Within PBE, a sheet of Mo2Se3S is found to have a lowest optical phonon at the zone centre (negative if imaginary) of 112.4 cm⁻¹. Within LAK, Na4SiCO6 in #5 (remark: doubtful: it includes the strain energy of another functional's geometry) is found to have a formation energy of -2.11 eV/atom. Within PBE, InGa2Al2P5 in #160 (with the lattice vectors of InGa2Al2As5) is found to have an electron effective mass of 0.06 m_e. CrMoN2 in P-3m1 (P-3m1 order with 25% unlike pairs) was studied in r²SCAN (remark: doubtful: it includes the strain energy of another functional's geometry), where its energy relative to the Cm order equals -3.937 meV/atom. Within PBEsol, Fe2CoNi in #65 is found to have a lattice constant a of 5.012 Å, a lattice constant b of 6.936 Å, a lattice constant c of 2.488 Å, a density of 8.804 g/cm³ and a mean distance to the nearest neighbour of 2.475 Å. FeCoMn2 in #216 was studied in r²SCAN, where its density of states within about 0.2 eV of the Fermi level equals 0.779 states/eV per atom, its mean Fermi velocity equals 3.171 10⁵ m/s, its spin polarisation near the Fermi level equals -60.66 % and its largest spin moment on one atom equals 3.708 μB. Within HSE06@PBE, SrAgSF in #129 (-3.6% [001] uniaxial strain) is found to have a calculated smallest direct gap of 2.404 eV. WVSeTe3 in #156 ((0001)-plane biaxial strain: +2.4%, cell clamped out of plane) was studied in optB88-vdW, where its density of states within about 0.2 eV of the Fermi level equals 0.142 states/eV per atom, its spin polarisation near the Fermi level equals -45.69 % and its largest spin moment on one atom equals 1.045 μB. Within LDA, TiNiSi4 in R-3m (-1% uniaxial strain along [11-20]) is found to have a volume of 14.1 Å³/atom. Within PBE, Sr2ZrRuO6 in #123 is found to have a density of 5.755 g/cm³, a mean distance to the nearest neighbour of 2.176 Å, a lattice constant a of 5.733 Å and a lattice constant c of 4.069 Å. Within LDA, ZrHf3O8 in #10 is found to have a mean distance from the Hf site to its 6 nearest neighbours of 2.065 Å. In experiments on SiO2 (C2221), the volume is 15.08 Å³/atom (diffraction). Within non-SCC DFTB (tight binding), silica in #20 is found to have a volume of 13.9 Å³/atom. Within rigid-ion Morse (force field), SnSiO4 in Pmma is found to have a lowest optical phonon at the zone centre (negative if imaginary) of -85.70 cm⁻¹. Within PBE, NaLiB2Br8 in #38 is found to have a calculated smallest direct gap of 4.658 eV. rock-salt aluminum nitride (+0.8% isotropic strain within the (111) plane) was studied in r²SCAN, where its energy relative to the unstrained cell equals 2.378 meV/atom and its mean in-plane stress, positive in tension equals 5.986 GPa. Within PBE, Fe2Co3Ni in #8 (+2.25% isotropic strain within the (100) plane) is found to have a magnetic moment of 1.85 μB/atom. LiPdGa2 in #225 was studied in r²SCAN, where its density of states within about 0.2 eV of the Fermi level equals 0.213 states/eV per atom and its mean Fermi velocity equals 11.22 10⁵ m/s. Ga5AlSb6 in #156 (1.5 GPa) was studied in MACE-MPA-0 (machine-learned potential), where its volume equals 29.0 Å³/atom. In the lab, LiPd2Ge (Fm-3m) shows a = 6.008 Å (Heusler L21, 300 K, powder XRD). Within r²SCAN, full-Heusler LiPd2Ge is found to have a lattice constant a of 6.027 Å, a density of 8.873 g/cm³ and a mean distance to the nearest neighbour of 2.610 Å. A freestanding sheet of BiTaSe4 (uniaxially strained in-plane by +1%, normal to a shortest lattice vector) was studied in PET-OMat-S (machine-learned potential), where its energy relative to the unstrained cell equals 0.561 meV/atom and its uniaxial stress, positive in tension equals 0.426 N/m. Within PBEsol+U, CSiO4 in #44 (remark: doubtful) is found to have a hole mass (harmonic mean over directions) of 1.515 m_e. Al4SbAs3 in #215 (+1.5% isotropic strain within the (001) plane) was studied in r²SCAN, where its calculated band gap equals 1.00 eV. Within r²SCAN, Ba2BiNbO6 in #123 (2.5 GPa) is found to have a change in volume of -1.808 %. bcc rubidium was studied in PBEsol, where its density of states within about 0.2 eV of the Fermi level equals 0.891 states/eV per atom and its mean Fermi velocity equals 7.337 10⁵ m/s.